* BaNiF4 [Cmc21]: r2SCAN average volume per atom 14.5 Å³/atom [experiment: volume 14.59 Å³/atom (296 K, diffraction)]
* CoNi2Al4 [R-3m]: r²SCAN+rVV10 average volume per atom 12.7 Å³/atom